Simulation summary

1. Ta3MoO8 (Cm, No. 8), at 6 GPa: DFT-r2SCAN length of lattice vector a 12.82 Å, b lattice parameter 3.880 Å, unit cell dimension c 6.681 Å, ρ_calc 8.234 g/cc, average nearest-neighbor distance ⟨dNN⟩ 1.914 Å
2. MoTaS2Te2 (P3m1, No. 156), at 3 GPa: PBE+D3(BJ) length of lattice vector a 3.350 Å, unit cell dimension c 12.40 Å, ρ_calc 8.211 g/cc, average nearest-neighbor distance ⟨dNN⟩ 2.531 Å, shortest Te–neighbor distance in the first coordination shell 2.708 Å, maximum first-shell bond length around tellurium 2.765 Å
3. CsO (Immm), at 1 GPa: DFT-PBE length of lattice vector a 4.335 Å, b lattice parameter 6.460 Å, unit cell dimension c 7.551 Å, ρ_calc 4.677 g/cc, average nearest-neighbor distance ⟨dNN⟩ 2.235 Å, shortest interatomic distance involving Cs 2.956 Å [experiment: CsO (Immm): a = 4.322 Å (experimental cell quoted beside DFT, on the paper's own axes); CsO (Immm) at ambient pressure: density = 4.74 g/cm³ (powder, X-ray density)]
4. SnWTe4 (P-6m2): rev-vdW-DF2 length of lattice vector a 3.622 Å, unit cell dimension c 14.95 Å, ρ_calc 7.947 g/cc, average nearest-neighbor distance ⟨dNN⟩ 2.921 Å, shortest W–neighbor distance in the first coordination shell 2.756 Å, maximum first-shell bond length around tungsten 2.756 Å
5. ordered Cs0.5Rb0.5F (P4/mmm, No. 123): DFT-PBEsol length of lattice vector a 4.108 Å, unit cell dimension c 5.801 Å, ρ_calc 4.348 g/cc, average nearest-neighbor distance ⟨dNN⟩ 2.901 Å
6. cubic BaTiO3 (Pm-3m), -1.2% uniaxial strain along [111]: DFT-PBEsol length of lattice vector a 3.961 Å, ρ_calc 6.231 g/cc, average nearest-neighbor distance ⟨dNN⟩ 2.142 Å, shortest Ti–neighbor distance in the first coordination shell 1.981 Å, maximum first-shell bond length around titanium 1.981 Å, mean lateral strain ε_lat 0.267 % [experiment: unstrained BaTiO3 (cubic perovskite, Pm-3m): a = 4.012 Å (cubic phase, stable above 393 K), density = 6 g/cm³ (approximate)]
7. Na2CO3 (C2/m), +1.2% biaxial strain in the (001) plane: DFT-PBE length of lattice vector a 9.066 Å, b lattice parameter 5.404 Å, unit cell dimension c 6.078 Å, ρ_calc 2.420 g/cc, average nearest-neighbor distance ⟨dNN⟩ 1.694 Å, shortest Na–neighbor distance in the first coordination shell 2.344 Å [experiment: Na2CO3 (C2/m): a = 8.92, b = 5.245, c = 6.05 Å (single crystal, 295 K, single-crystal X-ray diffraction, on the paper's own axes); unstrained Na2CO3 (C2/m): density = 2.54 g/cm³ (298 K)]
8. Al2CS (R-3m, No. 166), +1% uniaxial strain along [1-100]: DFT-PBE length of lattice vector a 3.229 Å, unit cell dimension c 16.46 Å, ρ_calc 3.306 g/cc, average nearest-neighbor distance ⟨dNN⟩ 2.219 Å, shortest Al–neighbor distance in the first coordination shell 2.118 Å, maximum first-shell bond length around aluminum 2.141 Å
9. Sn2Ni9Sb (I4/mmm, No. 139): DFT-PBE length of lattice vector a 3.797 Å, unit cell dimension c 21.68 Å, ρ_calc 9.432 g/cc, average nearest-neighbor distance ⟨dNN⟩ 2.613 Å, shortest Sn–neighbor distance in the first coordination shell 2.625 Å, maximum first-shell bond length around tin 2.685 Å
10. NbCrS2Se2 (P2/m, No. 10), -1.2% uniaxial strain along [010]: rev-vdW-DF2 length of lattice vector a 5.795 Å, b lattice parameter 3.358 Å, unit cell dimension c 5.986 Å, ρ_calc 5.231 g/cc, average nearest-neighbor distance ⟨dNN⟩ 2.427 Å, shortest Se–neighbor distance in the first coordination shell 2.511 Å
11. Co17Gd2Ca3Ge8 (Amm2, No. 38): PBE+U length of lattice vector a 4.011 Å, b lattice parameter 25.42 Å, unit cell dimension c 8.950 Å
12. VTi2 (P-6m2, No. 187): DFT-PBEsol length of lattice vector a 4.444 Å, unit cell dimension c 2.683 Å, ρ_calc 5.307 g/cc, average nearest-neighbor distance ⟨dNN⟩ 2.605 Å